DFT results

| compound | space group | theory | compression modulus [GPa] | experiment |
|---|---|---|---|---|
| yttrium bismuth oxide (YBiO$_{4}$) | No. 13 | r²SCAN | 134 | - |
| Ti2NbRh2Au2 | I4/mmm | r²SCAN | 181 | - |
| Ca$_{4}$Al$_{2}$Sb$_{2}$Se$_{3}$ | No. 194 | r²SCAN | 51 | - |
| Be$_{2}$SiC$_{2}$ | No. 137 | r²SCAN | 197 | - |
| titanium rhenium silicide (TiRe$_{2}$Si$_{2}$) | No. 139 | r²SCAN | 256 | - |
| Y2Mg2Si2Te | P63/mmc | r2SCAN+rVV10 | 64 | - |
| copper beryllium boride (Cu$_{2}$Be$_{3}$B) | No. 166 | PBEsol | 174 | - |
| Nd$_{6}$Zn$_{5}$ intermetallic | No. 71 | r2SCAN+rVV10 | 49 | - |
| La$_{2}$Y$_{3}$TaWO$_{12}$ | No. 5 | r²SCAN | 157 | - |
| β-chromium(III) phosphate | - | r²SCAN | 134 | - |
| beta-B2O3 | Cmc21 | r²SCAN | 174 | bulk modulus 169 GPa (powder, synchrotron X-ray diffraction in a diamond anvil cell) |
| Ni4Zn2AlGe | I4/mmm | r²SCAN | 177 | - |
| ordered Mg$_{0.75}$Hg$_{0.25}$BeTe$_{2}$ | No. 81 | r2SCAN+rVV10 | 49 | - |
| LaNi$_{2}$Ir$_{3}$ intermetallic | No. 191 | r²SCAN | 215 | - |
| zirconium cobalt silicide (Zr$_{3}$Co$_{5}$Si) | No. 164 | r²SCAN | 174 | - |
| thallium calcium telluride (Tl$_{4}$CaTe$_{3}$) | No. 140 | r2SCAN+rVV10 | 33 | - |
| vanadium molybdenum oxide (VMo$_{3}$O$_{8}$) | No. 1 | r²SCAN | 253 | - |
| Co$_{5}$Ni$_{4}$ intermetallic | No. 139 | r²SCAN | 224 | - |
| fresnoite-type K$_{2}$V$_{3}$O$_{8}$ | - | r2SCAN+U | 42 | - |
| cesium lanthanum tin telluride (CsLa$_{3}$SnTe$_{3}$) | No. 11 | r2SCAN+rVV10 | 37 | - |
| PbO2 | Pbcn | r²SCAN | 124 | PbO2 (P42/mnm): bulk modulus 170 GPa |
| calcium scandium sulfide (CaScS$_{2}$) | No. 166 | PBEsol | 84 | - |
| Ta (tantalum) | No. 191 | r²SCAN | 192 | Ta (phase not stated): bulk modulus 200 GPa (measurement temperature between 1 and 300 K) |
| MgInAsTe | No. 164 | r2SCAN+rVV10 | 52 | - |